{"formula": "C-type Lu2O3", "xc": "r²SCAN", "crystal cohesive energy [eV per atom]": 7.24}
{"formula": "rock-salt SnTe", "sg": "Fm-3m", "xc": "PET-OMAD, Reuss's bound at 300 K, on a structure that the potential relaxed and DFT didn't", "bulk modulus [GPa]": 40, "experiment": "bulk modulus = 43.3 GPa (cubic, single crystal, 250 K, from single-crystal elastic constants)"}
{"formula": "InAs", "xc": "r2SCAN+D3", "remark": "without LO-TO splitting", "ω_max(Γ) [cm-1]": 214, "experiment": "highest zone-centre phonon = 214.8 cm⁻¹"}
{"formula": "tetragonal U3Si", "xc": "MS2", "lattice parameter a [Å]": 5.870, "lattice constant c [Å]": 8.422, "experiment": "a = 6.029, c = 8.687 Å (D0c type)"}